compound & symmetry & case & method & remark & calculated electronic band gap [eV] & experiment \\
\hline
Si2H2Cl4 & P2_1/c & uniaxial strain ε = +1.5% along [001] & RS-DDH & - & 7.48 & - \\
InGa2ScN4 & Pmm2 & - & HSE06 hybrid DFT & - & 2.42 & - \\
Sn2GaAlBa2H2 & P3m1 & uniaxial strain ε = +2.25% along [0001] & PBEsol+D3(BJ) & - & 0.40 & - \\
In5CoLa & P4/mmm & +2.25% shear deformation between [100] and [001] & PBEsol+DMFT & - & 0.00 & - \\
GaY3Se4S2 & P1 & +1.2% equibiaxial strain in (001) & r2SCAN meta-GGA & - & 1.97 & - \\
RuGe & Pnma & - & BLYP & - & 0.00 & RuGe (B20 cubic, P213): band gap = 0.15 eV (ceramic, electrical resistivity) \\
C18Br6 & Fdd2 & under 1.5 GPa & PBEsol+D3(BJ) & - & 1.38 & - \\
Pb4CdS3Se2 & I4/mmm & +1.2% uniaxial strain along [001] & evGW0@r2SCAN & - & 1.00 & - \\
CuAu-type InCuS2 & - & +0.8% equibiaxial strain in (001) & PBE0 & - & 1.27 & unstrained InCuS2 (chalcopyrite, I-42d): band gap = 1.5 eV (298 K) \\
Ga2Co2Se5 & P-3m1 & under 1.5 GPa & HSE06+SOC & - & 0.00 & - \\
chalcopyrite MgGeAs2 & - & - & PBE0-1/3 & - & 2.63 & - \\
Ta2MoSe3Te3 & P3m1 & in the unit cell of MoPt2Se3Te3 & HSE06 hybrid DFT & - & 0.00 & - \\
Mo2O3 & R-3c & uniaxial strain ε = -1% along [11-20] & DFT (PBEsol) & - & 0.00 & - \\
AlAgGeS4 & I-4 & - & PBE0 & - & 4.15 & - \\
ReMo2S3Se3 & Cm & - & HSE06+D3(BJ) & - & 0.00 & - \\
Ti5Co6Mo & Cmmm & - & r2SCAN meta-GGA & - & 0.00 & - \\
Pt3Pd3Cr2 & Fmmm & AFM, alternating (001) planes & DFT (PBEsol) & - & 0.00 & - \\
NaSbO2 & C2/c & - & HSE06 hybrid DFT & doubtful: it relaxed to a cell whose proportions differ from the given one's by over 8% & 2.51 & - \\
Al6Co & R-3m & AFM, alternating (11-20) planes & r2SCAN meta-GGA & - & 0.00 & - \\
Pd3Pt3Y2 & Pmmm & - & rMS-RPBEl & - & 0.00 & - \\
kawazulite (Bi2Te2Se) & - & - & HSE06+D3 & - & 0.64 & band gap = 0.3 eV \\
C18H14O2S2 & P-1 & under 1 GPa & HSE06+D3(BJ) & - & 1.25 & - \\
CrCuPd6 & P4/mmm & - & optB88-vdW & not the ground state & 0.00 & - \\
Ni7V & Fm-3m & +2% equibiaxial strain in (001) & DFT-LDA & - & 0.00 & - \\